First-principles data

LuSb₂₄As₇S₄₈ [Cm] / r²SCAN+D4 / theoretical band gap Eg: 1.47 eV
AlYN₂ [Pna2₁] / HSE06 / theoretical band gap Eg: 3.53 eV
GaInBa₂O₅ [Imma] / HSE06 / theoretical band gap Eg: 2.91 eV
WIr₆Sc₁₇O₃₆ [P1] / HSE06 / theoretical band gap Eg: 2.02 eV
BC18O2F15 [P-1] / r²SCAN+rVV10 / theoretical band gap Eg: 3.77 eV
ZnAlAsSe [R3m], start: r²SCAN / GW (G0W0@r²SCAN) / theoretical band gap Eg: 2.76 eV
delafossite CuFeO2 [R-3m] / r²SCANh / theoretical band gap Eg: 1.57 eV; vs experiment: band gap = 1.5 eV (delafossite)
Nb₃AsSe₃ [P6₃/m] / HSE06 / theoretical band gap Eg: 0.00 eV
WHf₇Sr₈N₁₆ [C2/m] / r²SCANh / theoretical band gap Eg: 0.00 eV
Si2Se [Cmcm] / HSE06 / theoretical band gap Eg: 0.51 eV
LaNiI [P-3m1] / HSE06 / theoretical band gap Eg: 0.32 eV
Mn7ZnN2 [P4/mmm] / r²SCAN+rVV10 / theoretical band gap Eg: 0.00 eV
Ca₂SF₂ [P3̄m1] / r²SCAN / theoretical band gap Eg: 4.04 eV
HgAgS [P2₁/c] / DD-r²SCANH with spin-orbit coupling / theoretical band gap Eg: 1.74 eV
TiHf₂N₂ [R3̄m] / r²SCAN / theoretical band gap Eg: 0.00 eV
AlPrCaO₄ [Cmcm] / r²SCAN (remark: 4f levels left out) / theoretical band gap Eg: 3.63 eV
Pb₂HgO₆S [P1̄] / G0W0 with spin-orbit coupling / theoretical band gap Eg: 4.54 eV
titanium orthosilicate (TiSiO₄) [F4̄3m] / DD-r²SCANH / theoretical band gap Eg: 8.56 eV
Be₃ZnTe₄ [P4̄3m], start: r²SCAN / GW (G0W0@r²SCAN) / theoretical band gap Eg: 3.14 eV
Pb₇Li₈K₈SiF₄₈ [P312] / PBE0 / theoretical band gap Eg: 6.54 eV
HfSc₅N₄ [C2/m] / r²SCAN / theoretical band gap Eg: 0.00 eV
TlAuO2 [R-3m] / GGA-PBEsol / theoretical band gap Eg: 0.00 eV
Sr5CdNb36O96 [C2] / HSE06 / theoretical band gap Eg: 3.40 eV
Cu₅S₄ [P3̄m1] / r²SCAN+rVV10 / theoretical band gap Eg: 0.00 eV
GaMn₅ [C2/m] / r²SCAN / theoretical band gap Eg: 0.00 eV
RuHf₄Sr₂₃O₃₂ [Cmmm] / HSE06 / theoretical band gap Eg: 3.40 eV
Zn2TaN3 [Cmc21] / HSE06 / theoretical band gap Eg: 3.51 eV; vs experiment: Zn2TaN3 (alloy, P63mc): band gap = 2.4 eV (film, UV-Vis absorption)
Hg2Cd2ZnSe5 [I-4m2] / G0W0 with spin-orbit coupling / theoretical band gap Eg: 0.63 eV
InScSe₂ [R3̄m] / HSE06 / theoretical band gap Eg: 0.54 eV
VSnO₄ [Cmmm] / HSE06 / theoretical band gap Eg: 2.74 eV
SnInLiO₄ [P4₁22] / HSE06 / theoretical band gap Eg: 3.25 eV
BiNdCa [I4/mmm] / r²SCAN+rVV10 (remark: 4f levels left out) / theoretical band gap Eg: 0.00 eV